| Formula | Space group | Case | Functional | Remark | Conduction-band effective mass [mₑ] | lab value |
|---|---|---|---|---|---|---|
| Si2P2O | Cmc2_1, #36 | - | WC | - | 0.42 | - |
| rhombohedral NaN3 | - | at 2.5 GPa | DFT-PBEsol | - | 1.42 | - |
| ZnMgO2 | P3m1, #156 | +1.5% uniaxial strain along [0001] | DFT (LDA) | - | 0.25 | - |
| Na2Te | Fm-3m | - | DFT (r2SCAN) | - | 0.24 | - |
| PbCa3Se4 | Pm-3m, #221 | - | DFT (r2SCAN) | - | 0.15 | - |
| rock-salt CaSe | - | - | WC | - | 0.37 | - |
| 3C-SiC | F-43m | +1.2% uniaxial strain along [110] | GFN1-xTB (tight binding) | doubtful: the result may have an error that comes from the set-up or the analysis | 0.43 | unstrained SiC (3C, F-43m): electron mass = 0.32 m_e (conductivity) |
| InP | - | -1.5% uniaxial strain along [001] | GLLB-SC | - | 0.08 | unstrained InP (F-43m): electron mass = 0.08 m_e (300 K) |
| cubic SnBaO3 | - | at 20 GPa | DFT-PBE | - | 0.22 | SnBaO3 (cubic perovskite, Pm-3m): electron mass = 0.19 m_e (doped, film, 300 K, FTIR free carrier absorption with Hall carrier concentration) |
| GaYN2 | P3m1, #156 | -2% biaxial strain in the (0001) plane | GLLB-SC | - | 0.20 | - |
| sphalerite-type CdSe | - | - | DFT-PBE | - | 0.06 | CdSe (F-43m): electron mass = 0.119 m_e (film, doped, 10.5 nm, 4.2 K, cyclotron resonance) |
| zinc-blende BP | F-43m | - | WC | - | 0.31 | electron mass = 0.67 m_e (zincblende, 300 K) |
| alpha-quartz-type BeF2 | - | - | DFT-PBEsol | - | 0.66 | - |
| Al3P2As | I-4m2 | on the lattice of Ga3P2As | DFT (r2SCAN) | doubtful | 0.32 | - |
| AlScYN3 | P3m1, #156 | - | PBE+SOC | - | 0.28 | - |
| K2NiF4-type SnBa2O4 | - | -0.8% uniaxial strain along [001] | optB88-vdW | - | 0.37 | - |